First-principles data

β-tin nitride (0001) surface (space group P6_3/m), slab thickness = 5.2 Å; DFT-PBE (remark: doubtful: it includes the strain energy of another functional's geometry); specific surface energy 1.52 J m⁻²
InAlPAs (010) surface (space group Cc), slab thickness = 12.2 Å; SevenNet-l3i5+D3(BJ) (machine-learned potential); specific surface energy 0.87 J m⁻²
TaIrTe4, Nb substituting for Ta in a sheet, 16.7% Nb; DFT-PBEsol (remark: doubtful: the k-points may have missed a band edge, or a crossing of bands); ionization potential 4.45 eV
CaSO4 (space group F-43m); DFT-PBEsol; atomic volume 25.2 A^3/atom; vs expt.: CaSO4 (Cmcm): volume 12.72 Å³/atom (diffraction)